Calculated properties

When PtPd4Bi (space group No. 12) is calculated with HSE06, the density of states within about 0.2 eV of the Fermi energy is 0.384 states/eV per atom. We ran r²SCAN on a thin film exposing the (11-20) face of MoRuGe (~8 Å thick, indexed on the ordered crystal's axes, outermost Ru replaced by Pd) and found that its work function φ is 4.7 eV. When ScAgGa (space group No. 194) is calculated with PBEsol, the formation energy is -0.5 eV atom⁻¹. We ran PBEsol on Cu2ZnSiO4 (space group No. 12) and found that its wavenumber of the lowest-lying optical phonon at the Brillouin zone centre (negative if imaginary) is 116.6 cm⁻¹. When FrNa2Bi (space group No. 59) is calculated with r²SCAN, the unit-cell edge length a is 5.506 angstrom, the calculated density is 4.692 g/cm^3, the average distance from each atom to its closest neighbor is 3.463 angstrom and the minimum atomic pair distance r_min is 3.230 angstrom. We ran HSE06 on Sn substituting for Mo in cubic perovskite BaMoO3 (space group Pm-3m) (1 in 8) (remark: doubtful) and found that its substitution energy E_sub is 1.3 eV. We ran r²SCAN on the (110) facet of LaPd2GeSb (space group No. 129) (6.7 Å thick) and found that its average distance from each atom to its closest neighbor is 2.665 angstrom, its height difference between the highest and lowest nuclei in the film is 4.813 angstrom and its minimum atomic pair distance r_min is 2.418 angstrom. When the (10-10) facet of La3Rh2PtSn3 (space group No. 189) (12.9 Å thick) is calculated with r²SCAN, the work function φ is 2.6 eV. We ran r²SCAN on neutral antisite Sc on the Zr sublattice in Sc2ZrZn (space group No. 123) (supercell size: 32 atoms) and found that its density of states within about 0.4 eV of the Fermi energy is 0.989 states/eV per atom. We ran r²SCAN on Ti2Sb2TeSe (space group No. 44) and found that its computed VBM–CBM gap is 0.0 eV. When the (100) facet of Y3Ge2 (space group No. 127) (11.3 Å thick) is calculated with r2SCAN+D3(BJ), the surface formation energy is 1.5 J/m2. We ran r²SCAN on Ge substituting for Al (4-fold site) in Al4TiO8 (space group C2/m) (1 in 12) and found that its total spin moment m_s of the cell is 1 μB and its largest single-site spin moment (m_max) is 0.391 μB. When a Cd atom occupying a Bi lattice site in pyroxene-type BiGaO3 (1/8 substitution) is calculated with HSE06, the computed largest energy gap near the Fermi level is 3.212 eV and the computed energy separation between the highest filled and lowest empty states is 0.000 eV. When neutral antisite N on the P sublattice in Ga3BN3P (space group No. 156) (supercell size: 32 atoms) is calculated with r²SCAN, the mean outward displacement of first-shell atoms from the defect site is -0.180 angstrom and the maximum host-atom displacement is 0.216 angstrom. When an ultrathin sheet of NaTaBr6 (space group No. 12) (2 layers thick) is calculated with HSE06+D3, the average distance from each atom to its closest neighbor is 2.558 angstrom, the vertical distance between the top and bottom atoms is 9.439 angstrom and the average layer-to-layer distance is 5.822 angstrom. We ran PBEsol on a P atom occupying a Ge lattice site in SrMgGe (space group No. 62) (1/8 substitution) and found that its substitution energy E_sub is -0.5 eV. When a (110) film of YZr2Ga (about 8 Å thick (on the ordered crystal's own axes), with Hf for the outermost Zr) is calculated with r²SCAN, the density of states within about 0.2 eV of the Fermi energy is 1.011 states/eV per atom. When the (100) facet of Rh3Cu (space group No. 139) (9.3 Å thick) is calculated with EV93, the density of states within about 0.2 eV of the Fermi energy is 1.800 states/eV per atom. When Zn4SSe2Te (space group No. 38) is calculated with PET-OMAD-S (machine-learned potential), the G_Hill is 26.36 GPa, the modulus of elasticity (Hill average) is 69.03 GPa, the highest Γ-point phonon frequency of the simulation cell is 280.3 cm⁻¹, the ν (Hill average) is 0.310, the v_L (polycrystal) is 4.269 km s⁻¹ and the polycrystalline shear wave velocity is 2.242 km s⁻¹. We ran r²SCAN on an As atom occupying an Au lattice site in blue gold (AuIn2) (1/8 substitution) (remark: doubtful) and found that its substitution energy E_sub is 1.0 eV. We ran PBEsol on Sr2SbSnP (space group P21/m) and found that its wavenumber of the lowest-lying optical phonon at the Brillouin zone centre (negative if imaginary) is 43.34 cm⁻¹. We ran SOGGA11 on a vanadium atom occupying a Sc lattice site (13-fold site) in Sc5P4O (space group No. 79) (1/15 substitution) and found that its density of states within about 0.4 eV of the Fermi energy is 0.274 states/eV per atom, its spin polarization P close to the Fermi level is 22.99 %, its total spin moment m_s of the cell is 2.274 μB and its largest single-site spin moment (m_max) is 1.786 μB. When a Sn atom occupying a Cu lattice site in orthorhombic copper germanate (space group No. 51) (1/6 substitution) is calculated with HISS (remark: not the ground state; doubtful: the moment doesn't fit the electron count, so bands are partly filled on this k-mesh), the computed largest energy gap near the Fermi level is 1.477 eV, the computed energy separation between the highest filled and lowest empty states is 0.000 eV, the total spin moment m_s of the cell is 3.25 μB and the largest single-site spin moment (m_max) is 0.777 μB. Measurements on undoped CuGeO3 (Pmma) find an optical gap of 3.5 eV (roughly, at an unstated temperature, from the absorption edge). When the (100) surface of Ti2ZnSn (space group I4/mmm) (8.0 Å film) is calculated with MS1 (remark: doubtful: it includes the strain energy of another functional's geometry), the surface formation energy is 1.6 J/m2.